Computed values

1. BaPt4Al6 (P-6m2), neutral Al vacancy (11-fold site), 33-atom cell: r2SCAN+SOC density of states N(E) averaged over approximately EF ± 0.4 eV 0.365 states/eV per atom
2. L12 TiPt3 (Pm-3m), Be substituting for Pt, 1 in 24: PBEsol density of states N(E) averaged over approximately EF ± 0.4 eV 0.888 states/eV per atom
3. Ti4PbZnN2 (P-6m2, no. 187), Al at the Ti position (Al_Ti) (site 2 of 2), 1 in every 16 substituted: r2SCAN+rVV10 density of states N(E) averaged over approximately EF ± 0.4 eV 0.520 states/eV per atom
4. Nb3ZrCN3 (P3m1, no. 156), P at the N position (P_N) (site 1 of 3), 1 in every 12 substituted: r²SCAN density of states N(E) averaged over approximately EF ± 0.4 eV 0.378 states/eV per atom
5. TiSi4TaC6 (P3m1), neutral Ti vacancy, 48-atom cell: r²SCAN density of states N(E) averaged over approximately EF ± 0.4 eV 0.216 states/eV per atom
6. InSc7 (Fm-3m, no. 225), neutral Sc monovacancy (V_Sc) (next to 2 In and 10 Sc), 32-site supercell: r²SCAN density of states N(E) averaged over approximately EF ± 0.4 eV 1.409 states/eV per atom
7. BiIn2Se4 (Imma, no. 74): OFR2 density of states N(E) averaged over approximately EF ± 0.4 eV 0.264 states/eV per atom
8. Ga10NiLa2 (I4/mmm, no. 139), neutral Ga monovacancy (V_Ga) (site 3 of 4), 26-site supercell: r2SCAN+SOC density of states N(E) averaged over approximately EF ± 0.4 eV 0.289 states/eV per atom
9. Nb3N (Pnma, no. 62): r2SCAN-L density of states N(E) averaged over approximately EF ± 0.4 eV 0.518 states/eV per atom
10. CuAl2-type iron digermanide: r2SCAN+rVV10 density of states N(E) averaged over approximately EF ± 0.4 eV 0.404 states/eV per atom, near-EF spin polarization -5.21 %, max. atomic spin moment ms 1.994 μB; vs experimental value: ordered moment = 1.2 μB (for Fe)
11. ZnTi3C2 MAX phase, Mg at the Ti position (Mg_Ti) (3-fold site), 1 in every 24 substituted: HSE06 density of states N(E) averaged over approximately EF ± 0.4 eV 0.318 states/eV per atom
12. FeRuLa2Si4 (Amm2, no. 38), neutral Ru monovacancy (V_Ru), 32-site supercell: PBEsol density of states N(E) averaged over approximately EF ± 0.4 eV 0.587 states/eV per atom
13. CeC3O6H3 (R3m, no. 160), neutral interstitial Li (Li_i), 26-site supercell: PBEsol density of states N(E) averaged over approximately EF ± 0.4 eV 0.580 states/eV per atom, near-EF spin polarization 77.56 %, total spin magnetic moment of the cell 2.864 μB, max. atomic spin moment ms 1.044 μB
14. Au7Pd2 (P-31m, no. 162), In at the Au position (In_Au) (next to 6 Au and 6 Pd), 1 in every 21 substituted: PBEsol (remark: doubtful) density of states N(E) averaged over approximately EF ± 0.4 eV 0.344 states/eV per atom
15. Y3LaAs4 (Cmmm, no. 65): HSE12s density of states N(E) averaged over approximately EF ± 0.4 eV 0.062 states/eV per atom
16. Ni4Ti3 (R-3, no. 148), Zr at the Ni position (Zr_Ni) (8-fold site), dopant: Zr, 6.25%: r2SCAN+SOC density of states N(E) averaged over approximately EF ± 0.4 eV 0.867 states/eV per atom
17. W2Mo7Pt3 (Pm), Ta substituting for W (site 2 of 2), 1 in 4: HSE06 density of states N(E) averaged over approximately EF ± 0.4 eV 0.651 states/eV per atom
18. MgCdCu3Si (P63mc): PBEsol (remark: doubtful) density of states N(E) averaged over approximately EF ± 0.4 eV 0.226 states/eV per atom
19. In2Al16Cu9Ag9 (Cm, no. 8), dopants on mutually distant sites: r2SCAN+rVV10 density of states N(E) averaged over approximately EF ± 0.4 eV 0.283 states/eV per atom
20. W3P (C2, no. 5), S at the P position (S_P), 1 in every 8 substituted: SOGGA density of states N(E) averaged over approximately EF ± 0.4 eV 0.592 states/eV per atom
21. HgCdOSe (Pca2_1, no. 29), Cu at the Hg position (Cu_Hg), 1 in every 8 substituted: PBEsol density of states N(E) averaged over approximately EF ± 0.4 eV 0.264 states/eV per atom, near-EF spin polarization -7.67 %, total spin magnetic moment of the cell 0.780 μB, max. atomic spin moment ms 0.247 μB
22. TaNbW6 (Cmmm), neutral Ta-on-Nb antisite, 32-atom cell: PBEsol density of states N(E) averaged over approximately EF ± 0.4 eV 0.415 states/eV per atom
23. Au2ScY2 (P4/mbm, no. 127): HSE06 density of states N(E) averaged over approximately EF ± 0.4 eV 0.971 states/eV per atom
24. Cu2MgSbS4 (I-42m, no. 121): OFR2 density of states N(E) averaged over approximately EF ± 0.4 eV 0.329 states/eV per atom